First-principles data

compound; space group; system; theory; remark; result; experiment
L21 Ru₂MnGe; -; -; PBE+D3; -; spin moment of Mn 2.96 μB; ordered moment = 3.8 μB (for Mn, neutron diffraction)
Ruddlesden-Popper Sr₂TiO₄; -; -; r²SCAN+D4; -; static dielectric constant 55.2; static permittivity = 37 (ceramic, microwave frequency)
rock-salt CaSe; Fm-3m; on the r2SCAN+D4 structure; r2SCAN; of the electrons alone, at long wavelengths; "refractive index 2.26; birefringence 0.000"; refractive index = 2.292 (at 555 nm)
Na₆Si₃OS₈; P2₁/c, no. 14; -; r²SCAN0; -; formation energy -1.43 eV per atom; -
HgCdSBr; Cmmm; -; r²SCAN0; -; "lattice constant a 9.665 Å; lattice constant b 16.745 Å; lattice constant c 5.470 Å"; -
C15 LaPt2; Fd-3m; -; r²SCAN+D3; -; volume 19.6 Å³ per atom; volume = 19.58 Å³/atom (diffraction)
rock-salt LiH; -; -; LAK; -; TO phonon at Γ 626 cm⁻¹; zone-centre TO phonon = 590 cm⁻¹ (NaCl type, infrared reflectivity oscillator fit)
tetragonal AgGaS₂; -; r2SCAN-D4 optimized structure; r2SCAN; -; electronic permittivity 6.26; electronic permittivity = 5.7 (optical reflectivity)
defect chalcopyrite ZnGa₂S₄; I4̄, no. 82; r2SCAN-optimized structure; LC-ωPBE; -; calculated least direct gap 8.51 eV; -
half-Heusler ZrNiSn; F-43m; on the r2SCAN structure; HISS; -; calculated band gap 0.50 eV; band gap = 0.5 eV (half-Heusler, single crystal, angle-resolved photoemission spectroscopy)
orthorhombic Sb₂Se₃; Pnma, no. 62; -; r²SCAN+rVV10; without LO-TO splitting; highest zone-center phonon 230 cm⁻¹; highest zone-centre phonon = 213.3 cm⁻¹ (orthorhombic Pbnm, single crystal, Raman spectroscopy)
rutile-type IrO₂; -; -; PBE+D3; -; volume 10.7 Å³ per atom; volume = 10.68 Å³/atom (diffraction)
CuMnO2; C2/m; -; SCAN; -; calculated band gap 1.11 eV; -
rock-salt RbI; Fm3̄m, no. 225; -; PBE+D3; -; formation energy -1.53 eV per atom; formation enthalpy = -333.9 kJ/mol, or -1.73 eV/atom (B1, 298.15 K)
alpha-quartz GeO₂; -; -; revTPSS; -; "lattice constant a 5.047 Å; lattice constant c 5.758 Å"; a = 4.972, c = 5.648 Å (quartz type)
1T-NiTe2; P-3m1; -; OFR2; -; magnetic moment 0.00 μB per atom; -
GaAs; -; r2SCAN-optimized structure; G0W0 and the Wannier-Mott model, for the lowest exciton, which may be dark or indirect; with the binding by the Wannier–Mott model; calculated optical gap 1.45 eV; band gap = 1.42 eV (300 K, bulk)
vacancy-ordered double perovskite Cs₂SnI₆; -; lattice parameters and atomic positions from r2SCAN+rVV10; G0W0 from r²SCAN; -; calculated band gap 1.66 eV; -
Li₂In₂GeS₆; Cc, no. 9; -; r²SCAN+D4; -; formation energy -0.93 eV per atom; -
CdCl2-type NiI₂; R3̄m, no. 166; -; rVV10; -; calculated band gap 0.36 eV; band gap = 1.58 eV (7 K, photocurrent spectroscopy)
α-ZrSi; Pnma, no. 62; -; r2SCAN; -; cohesive energy 6.16 eV per atom; -
alpha-VIr; Cmmm, no. 65; -; BLYP; -; formation energy -0.56 eV per atom; -
beta-SrCN₂; R3̄m, no. 166; -; PBEsol; -; formation energy -0.89 eV per atom; SrCN2 (phase not stated): formation enthalpy = -72.5 kcal/mol (298 K)
BaTi₅O₁₁; P2₁/c, no. 14; -; r²SCANh; -; volume 11.8 Å³ per atom; volume = 11.77 Å³/atom (diffraction)
spinel MnFe₂O₄; Fd3̄m, no. 227; -; RPBE; -; "spin moment of Mn 3.31 μB; spin moment of Fe 3.69 μB"; ordered moment = 4.6 μB (spinel, powder, for Mn, 4.2 K, mean over tetrahedral A site, about 81% Mn, rest Fe, neutron diffraction), ordered moment = 3.78 μB (spinel, for Fe, 300 K, octahedral B-site average, about 90% Fe, rest Mn, neutron diffraction)
YbTe; Fm3̄m, no. 225; -; r²SCAN+D4; -; calculated band gap 0.00 eV; band gap = 1.8 eV (rock salt)
Cu3N; Pm-3m; -; optB88-vdW; -; volume 14.0 Å³ per atom; volume = 13.87 Å³/atom (diffraction)
Ti₂AlC MAX phase; -; -; r²SCANh; -; Debye temperature 767 K; Debye temperature = 732 K (211 MAX phase, from elastic constants)
θ-Fe₄Al₁₃; C2/m, no. 12; -; vdW-DF3-opt2; -; volume 14.2 Å³ per atom; -
CeTe₃; Cmcm, no. 63; -; r²SCAN+D3; -; "lattice constant a 4.390 Å; lattice constant b 26.100 Å; lattice constant c 4.385 Å"; b = 26.02 Å (single crystal, X-ray diffraction, on the paper's own axes)
thiospinel CuV₂S₄; -; -; HSEsol; -; magnetic moment 0.44 μB per atom; -
Bi₂MoO₆; P2₁/c, no. 14; -; HSE06; -; formation energy -1.55 eV per atom; -